Simulation summary

Co5Si3 (I4/mcm), double counting: fixed, bands: pbesol, kelvin: 600 by PBEsol+DMFT at 600 K with a fixed double counting, paramagnetic -> E_g (DMFT, paramagnetic) 0.0 eV, m*/m_band (DMFT) 1.59, electronic specific heat coefficient γ per formula unit from dynamical mean-field theory 37.2 mJ/(mol K²), maximum single-axis long-lived local moment of the paramagnetic phase from DMFT 0.41 Bohr magnetons, largest equal-time local moment along one axis in DMFT 1.40 Bohr magnetons
Fe3CoAl6 (P4/mmm), double counting: fixed, bands: pbesol, kelvin: 600 by PBEsol+DMFT at 600 K with a fixed double counting, paramagnetic -> E_g (DMFT, paramagnetic) 0.0 eV, m*/m_band (DMFT) 1.92, electronic specific heat coefficient γ per formula unit from dynamical mean-field theory 35.0 mJ/(mol K²), maximum single-axis long-lived local moment of the paramagnetic phase from DMFT 1.15 Bohr magnetons, largest equal-time local moment along one axis in DMFT 1.96 Bohr magnetons
Rh₃RuO₈ (#71), double counting: following, bands: r2scan, kelvin: 600 by r²SCAN+DMFT at 600 K, paramagnetic -> E_g (DMFT, paramagnetic) 0.0 eV, maximum single-axis long-lived local moment of the paramagnetic phase from DMFT 1.48 Bohr magnetons, largest equal-time local moment along one axis in DMFT 2.14 Bohr magnetons
WMn (Pm-3m), j: 1.0, double counting: fixed, bands: r2scan, kelvin: 600 by r²SCAN+DMFT at 600 K with J = 1 eV and a fixed double counting, paramagnetic -> E_g (DMFT, paramagnetic) 0.0 eV, maximum single-axis long-lived local moment of the paramagnetic phase from DMFT 0.96 Bohr magnetons, largest equal-time local moment along one axis in DMFT 2.11 Bohr magnetons
Zr₂FeSi₂ (#127), double counting: fixed, bands: r2scan, kelvin: 600 by r²SCAN+DMFT at 600 K with a fixed double counting, paramagnetic -> E_g (DMFT, paramagnetic) 0.0 eV, maximum single-axis long-lived local moment of the paramagnetic phase from DMFT 1.33 Bohr magnetons, largest equal-time local moment along one axis in DMFT 2.06 Bohr magnetons
TaCr₂AlC₂ (#194), double counting: fixed, bands: r2scan, kelvin: 600 by r²SCAN+DMFT at 600 K with a fixed double counting, paramagnetic -> E_g (DMFT, paramagnetic) 0.0 eV, maximum single-axis long-lived local moment of the paramagnetic phase from DMFT 0.85 Bohr magnetons, largest equal-time local moment along one axis in DMFT 2.12 Bohr magnetons
Ca₈La₄Ni₃Ti₆N₁₈ (#12), double counting: fixed, bands: pbesol, kelvin: 300 by PBEsol+DMFT at 300 K with a fixed double counting, paramagnetic -> E_g (DMFT, paramagnetic) 0.0 eV, m*/m_band (DMFT) 3.09, electronic specific heat coefficient γ per formula unit from dynamical mean-field theory 108.8 mJ/(mol K²), maximum single-axis long-lived local moment of the paramagnetic phase from DMFT 0.61 Bohr magnetons, largest equal-time local moment along one axis in DMFT 1.13 Bohr magnetons
Co12Rh3Pt (Imm2), double counting: fixed, kelvin: 600 by r²SCAN+DMFT at 600 K with a fixed double counting, paramagnetic -> E_g (DMFT, paramagnetic) 0.0 eV, maximum single-axis long-lived local moment of the paramagnetic phase from DMFT 0.71 Bohr magnetons
Co₂FeSe₃ (#167), double counting: fixed, kelvin: 600 by PBEsol+DMFT at 600 K with a fixed double counting, paramagnetic -> E_g (DMFT, paramagnetic) 0.0 eV, long-time μ_loc (DMFT) 2.60 Bohr magnetons, DMFT instantaneous local magnetic moment 2.85 Bohr magnetons
Zr₆MnTe₂ (#189), double counting: fixed, bands: r2scan, kelvin: 600 by r²SCAN+DMFT at 600 K with a fixed double counting, paramagnetic -> E_g (DMFT, paramagnetic) 0.0 eV, m*/m_band (DMFT) 1.28, electronic specific heat coefficient γ per formula unit from dynamical mean-field theory 41.7 mJ/(mol K²), long-time μ_loc (DMFT) 0.84 Bohr magnetons, DMFT instantaneous local magnetic moment 2.11 Bohr magnetons
CrTiN (P4/nmm), double counting: fixed, bands: r2scan, kelvin: 600 by r²SCAN+DMFT at 600 K with a fixed double counting, paramagnetic -> E_g (DMFT, paramagnetic) 0.0 eV, m*/m_band (DMFT) 1.27, electronic specific heat coefficient γ per formula unit from dynamical mean-field theory 6.8 mJ/(mol K²), maximum single-axis long-lived local moment of the paramagnetic phase from DMFT 0.26 Bohr magnetons, largest equal-time local moment along one axis in DMFT 1.94 Bohr magnetons
FeNiSi (#62), double counting: fixed, bands: r2scan, kelvin: 600 by r²SCAN+DMFT at 600 K with a fixed double counting, paramagnetic -> E_g (DMFT, paramagnetic) 0.0 eV, maximum single-axis long-lived local moment of the paramagnetic phase from DMFT 0.72 Bohr magnetons, largest equal-time local moment along one axis in DMFT 1.82 Bohr magnetons
V₆ZnIn (#123), double counting: fixed, bands: pbesol, kelvin: 600 by PBEsol+DMFT at 600 K with a fixed double counting, paramagnetic -> E_g (DMFT, paramagnetic) 0.0 eV, m*/m_band (DMFT) 1.42, electronic specific heat coefficient γ per formula unit from dynamical mean-field theory 19.6 mJ/(mol K²), maximum single-axis long-lived local moment of the paramagnetic phase from DMFT 0.45 Bohr magnetons, largest equal-time local moment along one axis in DMFT 2.07 Bohr magnetons
TaFeRuSi (#216), double counting: fixed, bands: r2scan, kelvin: 600 by r²SCAN+DMFT at 600 K with a fixed double counting, paramagnetic -> E_g (DMFT, paramagnetic) 0.0 eV, maximum single-axis long-lived local moment of the paramagnetic phase from DMFT 0.92 Bohr magnetons, largest equal-time local moment along one axis in DMFT 1.79 Bohr magnetons
Mg₂NiTi₅N₈ (#12) by PBEsol+DMFT at 600 K with a fixed double counting, paramagnetic -> E_g (DMFT, paramagnetic) 0.0 eV, m*/m_band (DMFT) 2.14, electronic specific heat coefficient γ per formula unit from dynamical mean-field theory 45.4 mJ/(mol K²), largest equal-time local moment along one axis in DMFT 1.58 Bohr magnetons, maximum single-axis long-lived local moment of the paramagnetic phase from DMFT 1.43 Bohr magnetons
HfTiMn₃Al (#160), double counting: fixed, bands: pbesol, kelvin: 600 by PBEsol+DMFT at 600 K with a fixed double counting, paramagnetic -> E_g (DMFT, paramagnetic) 0.0 eV, m*/m_band (DMFT) 2.30, electronic specific heat coefficient γ per formula unit from dynamical mean-field theory 38.8 mJ/(mol K²), maximum single-axis long-lived local moment of the paramagnetic phase from DMFT 1.24 Bohr magnetons, largest equal-time local moment along one axis in DMFT 2.44 Bohr magnetons
NiTi₃N₄ (#11), double counting: fixed, bands: pbesol, kelvin: 600 by PBEsol+DMFT at 600 K with a fixed double counting, paramagnetic -> E_g (DMFT, paramagnetic) 0.0 eV, m*/m_band (DMFT) 2.53, electronic specific heat coefficient γ per formula unit from dynamical mean-field theory 42.1 mJ/(mol K²), maximum single-axis long-lived local moment of the paramagnetic phase from DMFT 0.57 Bohr magnetons, largest equal-time local moment along one axis in DMFT 1.41 Bohr magnetons
NiPd3S (R-3c), double counting: fixed, bands: pbesol, kelvin: 600 by PBEsol+DMFT at 600 K with a fixed double counting, paramagnetic -> E_g (DMFT, paramagnetic) 0.0 eV, m*/m_band (DMFT) 1.88, electronic specific heat coefficient γ per formula unit from dynamical mean-field theory 21.9 mJ/(mol K²), maximum single-axis long-lived local moment of the paramagnetic phase from DMFT 0.47 Bohr magnetons, largest equal-time local moment along one axis in DMFT 1.04 Bohr magnetons
Co₃Ni (#221), double counting: fixed, bands: r2scan, kelvin: 600 by r²SCAN+DMFT at 600 K with a fixed double counting, paramagnetic -> E_g (DMFT, paramagnetic) 0.0 eV, maximum single-axis long-lived local moment of the paramagnetic phase from DMFT 0.70 Bohr magnetons
V₅Fe₁₀Ga₄Ge (#87), double counting: fixed, bands: pbesol, kelvin: 600 by PBEsol+DMFT at 600 K with a fixed double counting, paramagnetic -> E_g (DMFT, paramagnetic) 0.0 eV, m*/m_band (DMFT) 1.63, electronic specific heat coefficient γ per formula unit from dynamical mean-field theory 58.0 mJ/(mol K²), maximum single-axis long-lived local moment of the paramagnetic phase from DMFT 0.33 Bohr magnetons, largest equal-time local moment along one axis in DMFT 1.77 Bohr magnetons
Cu8O11 (Fdd2), double counting: following, bands: pbesol, kelvin: 600 by PBEsol+DMFT at 600 K, paramagnetic -> E_g (DMFT, paramagnetic) 0.0 eV, m*/m_band (DMFT) 1.65, electronic specific heat coefficient γ per formula unit from dynamical mean-field theory 30.7 mJ/(mol K²), maximum single-axis long-lived local moment of the paramagnetic phase from DMFT 0.27 Bohr magnetons, largest equal-time local moment along one axis in DMFT 0.88 Bohr magnetons
Li₂CoSn₅ (#122), double counting: fixed, bands: pbesol, kelvin: 600 by PBEsol+DMFT at 600 K with a fixed double counting, paramagnetic -> E_g (DMFT, paramagnetic) 0.0 eV, m*/m_band (DMFT) 4.31, electronic specific heat coefficient γ per formula unit from dynamical mean-field theory 56.0 mJ/(mol K²), maximum single-axis long-lived local moment of the paramagnetic phase from DMFT 1.02 Bohr magnetons, largest equal-time local moment along one axis in DMFT 1.50 Bohr magnetons
Hf₃Co₄Pd₂In₃ (#139), double counting: fixed, bands: r2scan, kelvin: 600 by r²SCAN+DMFT at 600 K with a fixed double counting, paramagnetic -> E_g (DMFT, paramagnetic) 0.0 eV, maximum single-axis long-lived local moment of the paramagnetic phase from DMFT 0.50 Bohr magnetons, largest equal-time local moment along one axis in DMFT 1.46 Bohr magnetons
Co₄Si₇ (#166), double counting: fixed, bands: r2scan, kelvin: 600 by r²SCAN+DMFT at 600 K with a fixed double counting, paramagnetic -> E_g (DMFT, paramagnetic) 0.0 eV, m*/m_band (DMFT) 1.12, electronic specific heat coefficient γ per formula unit from dynamical mean-field theory 6.0 mJ/(mol K²), maximum single-axis long-lived local moment of the paramagnetic phase from DMFT 0.04 Bohr magnetons, largest equal-time local moment along one axis in DMFT 1.25 Bohr magnetons
TiMo₂Fe₂Ru₄Zn₂Sb (#139), u: 7.6, double counting: fixed, bands: pbesol, kelvin: 600 by PBEsol+DMFT at 600 K with U = 7.6 eV and a fixed double counting, paramagnetic -> E_g (DMFT, paramagnetic) 0.0 eV, m*/m_band (DMFT) 1.84, electronic specific heat coefficient γ per formula unit from dynamical mean-field theory 29.1 mJ/(mol K²), maximum single-axis long-lived local moment of the paramagnetic phase from DMFT 0.63 Bohr magnetons, largest equal-time local moment along one axis in DMFT 1.90 Bohr magnetons
Co₂Be (#140), double counting: fixed, bands: pbesol, kelvin: 600 by PBEsol+DMFT at 600 K with a fixed double counting, paramagnetic -> E_g (DMFT, paramagnetic) 0.0 eV, m*/m_band (DMFT) 1.95, electronic specific heat coefficient γ per formula unit from dynamical mean-field theory 50.5 mJ/(mol K²), maximum single-axis long-lived local moment of the paramagnetic phase from DMFT 0.60 Bohr magnetons, largest equal-time local moment along one axis in DMFT 1.48 Bohr magnetons
Nb₇Fe₆B₈ (#175), double counting: fixed, bands: pbesol, kelvin: 600 by PBEsol+DMFT at 600 K with a fixed double counting, paramagnetic -> E_g (DMFT, paramagnetic) 0.0 eV, m*/m_band (DMFT) 1.76, electronic specific heat coefficient γ per formula unit from dynamical mean-field theory 63.6 mJ/(mol K²), maximum single-axis long-lived local moment of the paramagnetic phase from DMFT 0.59 Bohr magnetons, largest equal-time local moment along one axis in DMFT 1.84 Bohr magnetons
VPd4Cu3 (Im-3m), double counting: fixed, bands: pbesol, kelvin: 600 by PBEsol+DMFT at 600 K with a fixed double counting, paramagnetic -> E_g (DMFT, paramagnetic) 0.0 eV, maximum single-axis long-lived local moment of the paramagnetic phase from DMFT 2.20 Bohr magnetons, largest equal-time local moment along one axis in DMFT 2.67 Bohr magnetons
Mg₂HfMoCo₄ (#123), double counting: fixed, bands: pbesol, kelvin: 600 by PBEsol+DMFT at 600 K with a fixed double counting, paramagnetic -> E_g (DMFT, paramagnetic) 0.0 eV, m*/m_band (DMFT) 1.76, electronic specific heat coefficient γ per formula unit from dynamical mean-field theory 48.5 mJ/(mol K²), maximum single-axis long-lived local moment of the paramagnetic phase from DMFT 0.45 Bohr magnetons, largest equal-time local moment along one axis in DMFT 1.78 Bohr magnetons
marcasite-type cobalt ditelluride, double counting: fixed, bands: r2scan, kelvin: 600 by r²SCAN+DMFT at 600 K with a fixed double counting, paramagnetic -> E_g (DMFT, paramagnetic) 0.0 eV, maximum single-axis long-lived local moment of the paramagnetic phase from DMFT 0.56 Bohr magnetons, largest equal-time local moment along one axis in DMFT 1.43 Bohr magnetons; vs expt.: CoTe2 (Pnnm): band gap = 0 eV (a metal, no gap)
Ti₄V₄N₇ (#139), double counting: following, bands: pbesol, kelvin: 600 by PBEsol+DMFT at 600 K, paramagnetic -> E_g (DMFT, paramagnetic) 0.0 eV
Nb8Fe15Ru (R-3m), double counting: fixed, bands: pbesol, kelvin: 600 by PBEsol+DMFT at 600 K with a fixed double counting, paramagnetic -> E_g (DMFT, paramagnetic) 0.0 eV, m*/m_band (DMFT) 2.05, electronic specific heat coefficient γ per formula unit from dynamical mean-field theory 219.1 mJ/(mol K²), maximum single-axis long-lived local moment of the paramagnetic phase from DMFT 0.86 Bohr magnetons, largest equal-time local moment along one axis in DMFT 2.03 Bohr magnetons